HSE06@PBE run on θ-Al2O3 in C2/m finished: theoretical min. direct gap = 6.580 eV [lab value: Al2O3 (hR10, R-3c): band gap 8.7 eV (ceramic, >99% purity)]
HSE06@PBE run on strontium lanthanum gallate in I4mm, (110) biaxial strain, ε_∥ = +1.5%, ε_⊥ = 0 finished: theoretical min. direct gap = 5.445 eV
r2SCAN run on ordered PbSe0.5Te0.5 in P4/mmm, uniaxial strain ε = +1.5% along [110] finished: theoretical min. direct gap = 0.484 eV [lab value: unstrained PbSe0.5Te0.5 (alloy, Fm-3m): band gap 0.3 eV (300 K, optical gap)]
HSEsol run on In2AlGaAsSb3 in Amm2, [001], [010] shear strain component = +5.4% (remark: doubtful: the k-mesh, or the interpolation on it, may be too coarse) finished: theoretical min. direct gap = 0.160 eV
GW (G0W0@PBE) run on AlBN2 in R3m, (0001) plane strained biaxially by +2% finished: theoretical min. direct gap = 5.532 eV
SCAN run on ordered Ge0.4Si0.6 in Imm2 finished: theoretical min. direct gap = 0.604 eV
HSE06 run on pyrite-type TiO2 in Pa-3 finished: theoretical min. direct gap = 3.184 eV [lab value: TiO2 (anatase, I41/amd): smallest direct gap 3.5 eV]
HSE06 run on Y2CdP2Br2 in R3m, -0.75% biaxial strain in the (0001) plane finished: theoretical min. direct gap = 1.230 eV
HSEsol run on HfZrTi2O8 in Pmmm, (001) biaxial strain, ε_∥ = +2%, ε_⊥ = 0 finished: theoretical min. direct gap = 3.247 eV
AM05 run on lithium scandium tetrafluoride in R-3m, at 5 gigapascals finished: theoretical min. direct gap = 5.865 eV
revPBE+D3 run on Ba2InSbSe5 in Cmc21, +0.75% uniaxial strain along [001] finished: theoretical min. direct gap = 1.298 eV
r2SCAN run on ordered Ge0.5Si2.5N4 in Pm finished: theoretical min. direct gap = 4.830 eV
LDA run on AlBP2, two-dimensional structure finished: theoretical min. direct gap = 1.722 eV
LAK run on ordered Sn0.5Ge0.5O2 in Cmmm, ε = +4.5% along [100], all other strain components zero finished: theoretical min. direct gap = 1.504 eV
PBE0@PBE run on CuPt-ordered GaAlAs2 in R3m finished: theoretical min. direct gap = 2.237 eV
HSE06@PBE run on cubic BaCl2 in Fm-3m, +1.5% uniaxial strain along [001], other dimensions held finished: theoretical min. direct gap = 6.808 eV